We ran r2SCAN meta-GGA on NbWCN (P3m1) and found that its volume is 11 Å³/atom.
We ran CHGNet 0.3.0 (machine-learned potential) on the tantalum germanide TaGe (F4̄3m) and found that its volume is 26 Å³/atom.
Measurements on unstrained N4Si3 (P31c) find a volume of 10.49 Å³/atom (diffraction). When α-N₄Si₃ (-3.6% biaxial strain parallel to (0001)) is calculated with SevenNet-0 (machine-learned potential), the volume is 10 Å³/atom.
Measurements on Al2O3 (C2/m) find a volume of 9.37 Å³/atom (diffraction). When theta-Al2O3 (C2/m) is calculated with SevenNet-0 (machine-learned potential), the volume is 10 Å³/atom.